Computed values

tetragonal zirconium silicate (P-42_1m), at p = 2.5 GPa by r2SCAN+rVV10 (remark: doubtful) => CBM effective mass 2.64 m_0
hexagonal SrCaO2 (P-6m2) by LDA => enthalpy of formation -3.27 eV/atom
orthorhombic Ga3Al3N4As2 (Pmm2), under uniaxial strain of +2% in the [010] direction by PBEsol => mean atomic volume 14.2 A^3/atom
orthorhombic Mn2PtNi (Pmmm) by PBEsol => mean atomic volume 13.3 A^3/atom
AsAl2BN4 (Cm), at 2 GPa by PBEsol => mean atomic volume 9.3 A^3/atom
titanium dioxide(B) (C2/m), +0.75% isotropic strain within the (100) plane by GFN1-xTB (tight binding) (remark: doubtful) => hole effective mass (harmonic mean over directions) 3.179 m_0 [lab value: unstrained TiO2 (anatase, I41/amd): hole mass 0.8 m_e]
rhombohedral yttrium orthoaluminate (R-3c) by r²SCAN => enthalpy of formation -3.62 eV/atom [lab value: YAlO3 (perovskite, Pnma): formation enthalpy -1813.4 kJ/mol, or -3.7589 eV/atom (298 K)]
monoclinic SnPtS4 (P2/m), at p = 1 GPa by PET-OMat-S+D3(BJ) (machine-learned potential) => frequency of the lowest Γ-point optical mode (negative values denote imaginary frequencies) 103.4 1/cm
monoclinic PtPdNi2Ge4 (Pm) by PET-OMat-S (machine-learned potential) => mean atomic volume 15.3 A^3/atom
delta′-niobium nitride by LDA => density of states within about 0.2 eV of the Fermi energy 0.204 states/eV per atom
monoclinic W3Ag (P2/m), at p = 2.5 GPa by EAM (force field) => mean atomic volume 16.6 A^3/atom
NaFeO2 (C2/m) by PBE => shortest Na–X distance (X in the first shell) 2.386 angstrom, maximum first-shell Na–neighbour separation r_max 2.401 angstrom
Cd2HgS3 (I-4m2), -1% biaxial strain in the (001) plane by PET-OMat-S+D3(BJ) (machine-learned potential) (remark: without LO-TO splitting) => top zone-centre optical mode 284 1/cm
orthorhombic Cu3TaAs2I2 (Cmm2), under biaxial strain of +1.5% in the (010) plane, other dimensions fixed by PBE => CBM effective mass 1.32 m_0
rhombohedral CaBi2SnO6 (R-3) by HSE06 => computed band gap 3.98 eV
fluorite zirconia by r²SCAN => computed smallest valence-to-conduction band gap at the same k-point 4.354 eV [lab value: ZrO2 (monoclinic, P21/c): smallest direct gap 5.3 eV (electron energy loss spectroscopy)]